Computed values

hexagonal AlHN2V (P-6m2) | PBE | net magnetic moment: 0.15 μB per atom
HfTaSiO6 (Imm2) | r²SCAN | formation energy: -2.72 eV per atom
LiBiO2 (R-3m) | r²SCAN | formation energy: -1.35 eV per atom
monoclinic CuF2 (P21/c), -4.5% strain applied along the [001] axis | r²SCAN (remark: not the ground state) | largest spin moment on one atom: 0.785 μB [observed: CuF2 (P21/c): ordered moment 0.75 μB (for Cu, at 1.9 K, by neutron diffraction, on a powder)]
cubic mercury sulfide (HgS2) (Pa-3) | PBE | lattice constant a: 6.543 Å | density: 6.276 g/cm³ | mean distance to the nearest neighbour: 2.305 Å
rhombohedral Al4C2Ge (R3m), external pressure of 3 GPa | PBE | volume: 14.2 Å³ per atom
hexagonal ordered Sn0.5Ge0.5 (P63/mmc) | PET-OMat-S (machine-learned potential) | shear modulus (Hill average): 11.23 GPa | Young's modulus (Hill average): 31.10 GPa | energy relative to the P3m1 structure: 118.4 meV/atom | Poisson's ratio (Hill average): 0.385 | longitudinal speed of sound in a polycrystal: 3.097 km/s | transverse speed of sound in a polycrystal: 1.339 km/s
orthorhombic Al4AsP2Sb (Pmm2) | PET-OMAD-S (machine-learned potential) (remark: without LO-TO splitting) | highest zone-center phonon frequency: 398 cm⁻¹
rhombohedral MgN2Si (R3m) | PBE | density: 3.002 g/cm³ | mean distance to the nearest neighbour: 1.798 Å | lattice constant a: 3.103 Å | lattice constant c: 16.00 Å | mean distance from the Mg site to its 4 nearest neighbours: 2.021 Å [observed: MgN2Si (Pna21): density 3140 kg/m³, or 3.14 g/cm³ (ceramic, 300 K)]
YScGaN3 (Cm), -3% biaxial strain in the (001) plane, other dimensions held | PBEsol | mean electron effective mass: 0.23 electron masses
NbMoS4 (R3m) | GFN1-xTB (tight binding) | elastic constant C33: 91.52 GPa | elastic constant C44: 4.29 GPa
rhombohedral As3CsHgO6 (R3), (0001)-plane biaxial strain: -1% | HSE06@PBE | theoretical smallest direct gap: 3.137 eV
monoclinic GeNiPd3Si3 (Pm) | PW91 | formation energy: -0.43 eV per atom
tetragonal rubidium gallium fluoride (RbGaF4) (I-4m2), keeping the CsGaF4 lattice | LDA | elastic constant C33: 18.35 GPa | elastic constant C44: 5.99 GPa
tetragonal hafnium oxide (HfO2) (P42/nmc) | PBEsol (remark: doubtful) | volume: 10.9 Å³ per atom [observed: HfO2 (P21/c): volume 11.53 Å³/atom (diffraction)]
CsCl-type RuV | LDA | elastic constant C44: 110.0 GPa | Poisson's ratio (Hill average): 0.361 | longitudinal speed of sound in a polycrystal: 6.481 km/s | transverse speed of sound in a polycrystal: 3.026 km/s | elastic Debye temperature: 433.1 K